DFT results

Q: What does r2SCAN give for Os2KO6 in P4/mmm, no. 123?
A: The formation energy is -1.24 eV atom⁻¹.

Q: What does r2SCAN+rVV10 give for BeB2O4 in Ibam, no. 72?
A: The formation energy is -2.67 eV atom⁻¹.

Task: estimate the r2SCAN+D4 result for bismuth telluroiodide in P3m1, no. 156.
Answer: formation energy -0.42 eV atom⁻¹
When it is measured, the formation enthalpy is -82.58 kJ/mol (298 K, EMF data of Aliev and Babanly 2008).

Q: What does r2SCAN+rVV10 give for GaAuSe2 in Ibam, no. 72?
A: The formation energy is -0.46 eV atom⁻¹.

Q: What does r2SCAN give for manganese carbodiimide in I-42d, no. 122?
A: The formation energy is -0.26 eV atom⁻¹.

Task: estimate the r2SCAN+rVV10 result for spinel VCo2O4.
Answer: formation energy -1.81 eV atom⁻¹

Task: estimate the PBE result for In3Ni6Ce in P6/mmm, no. 191.
Answer: formation energy -0.19 eV atom⁻¹

Task: estimate the PBEsol result for NbSCl in R3m, no. 160.
Answer: formation energy -1.29 eV atom⁻¹

Task: estimate the r2SCAN+rVV10 result for CoAs2P in Immm.
Answer: formation energy -0.34 eV atom⁻¹

Q: What does r2SCAN give for LaTh2O4N in R3m?
A: The formation energy is -3.52 eV atom⁻¹.

Task: estimate the r2SCAN result for YCsTe2 in R-3m, no. 166.
Answer: formation energy -1.67 eV atom⁻¹

Task: estimate the r2SCAN result for BePtLa in P63/mmc, no. 194.
Answer: formation energy -0.81 eV atom⁻¹

Task: estimate the r2SCAN+rVV10 result for BiNaSe2 in R-3m, no. 166.
Answer: formation energy -0.86 eV atom⁻¹

Task: estimate the r2SCAN+rVV10 result for Li2NaBN2 in I4/mmm, no. 139.
Answer: formation energy -0.89 eV atom⁻¹

Task: estimate the r2SCAN result for yttrium niobate in P2/c, no. 13.
Answer: formation energy -3.46 eV atom⁻¹

Q: What does r2SCAN give for LuLiGe2O6 in P312, no. 149?
A: The formation energy is -2.40 eV atom⁻¹.

Task: estimate the r2SCAN result for Bi5MgPr3 in P63/mcm, no. 193.
Answer: formation energy -0.78 eV atom⁻¹

Task: estimate the r2SCAN result for CoAg2F5 in C2/c, no. 15.
Answer: formation energy -1.71 eV atom⁻¹

Q: What does r2SCAN give for Fe4CaRbP4 in P4/mmm, no. 123?
A: The formation energy is -0.61 eV atom⁻¹.

Q: What does r2SCAN+rVV10 give for K3LiS2 in R32?
A: The formation energy is -1.17 eV atom⁻¹.

Q: What does r2SCAN+U+rVV10 give for cubic CsMnF3 in Pm-3m?
A: The formation energy is -3.05 eV atom⁻¹.

Q: What does PBE give for Fe2Co5Ga in I4/mmm?
A: The formation energy is -0.07 eV atom⁻¹.

Task: estimate the PBE result for LaSrO2I in Cmcm, no. 63.
Answer: formation energy -2.81 eV atom⁻¹

Task: estimate the r2SCAN+U result for Ni2Sr3O6 in C2/m, no. 12.
Answer: formation energy -2.16 eV atom⁻¹